Simulation summary

| compound | space group | case | theory | remark | result | measured |
|---|---|---|---|---|---|---|
| CrRuSbO7 | P1 | - | r²SCAN+U+rVV10 | the magnetic order is undecided | largest atomic moment 2.41 μB; magnetisation 0.00 T | - |
| monoclinic Rb12GaGe4VS18 | Cm | - | r²SCAN+rVV10 | - | formation energy -1.18 eV per atom | - |
| hexagonal SrCO3 | P-62m | - | r²SCAN | - | shear modulus 45 GPa; Young's modulus 113 GPa | SrCO3 (Pnma): shear modulus 31 GPa (Brillouin scattering) |
| monoclinic TiPdS2 | P21/m | - | r²SCAN+rVV10 | - | volume 17.4 Å³ per atom | - |
| ZrTiMn4 | P63mc | - | PBEsol | the magnetic order is undecided | net magnetic moment 0.00 μB per atom | - |
| MoCoPt2 | P21/m | - | r²SCAN | - | density 15.84 g/cm³; energy above competing phases 98 meV/atom; cohesive energy 5.62 eV/atom; states at Fermi level 0.66 per eV per atom | - |
| orthorhombic Cu2V2La | Pmmm | - | r²SCAN | - | theoretical band gap 0.00 eV | - |
| orthorhombic AlMn3As3 | Pnma | - | r²SCAN+rVV10 | - | density 5.41 g/cm³; energy above competing phases 129 meV/atom; cohesive energy 3.67 eV/atom | - |
| tetragonal BeZnSe2 | I-42d | - | HSE06 | - | theoretical band gap 3.61 eV | - |
| hexagonal ZnKSb | P63/mmc | - | r²SCAN+rVV10 | - | theoretical least direct gap 1.08 eV | - |
| rhombohedral CdK2Rb4P2Te | R-3m | - | HSE06 | - | theoretical band gap 1.53 eV | - |
| rhombohedral Ni2CuBiO6 | R-3 | - | r²SCAN+U+rVV10 | - | formation energy -1.00 eV per atom | - |
| monoclinic Ti3Fe9O16 | C2 | - | r²SCAN+U | - | volume 11.0 Å³ per atom | - |
| triclinic HfInYTe5 | P1 | - | r²SCAN+rVV10 | - | net magnetic moment 0.00 μB per atom | - |
| alpha-Rh2As | - | (110) face | r²SCAN | - | surface energy 1.64 J/m² | - |
| cubic InV3 | Pm-3n | double counting: fixed, bands: pbesol, kelvin: 600 | PBEsol+DMFT at 600 K with a fixed double counting | - | magnetic ions' share of the states at the poorer edge of the gap by DMFT, taken as 0 if there is no gap or a wide band sets it 0.00 % | - |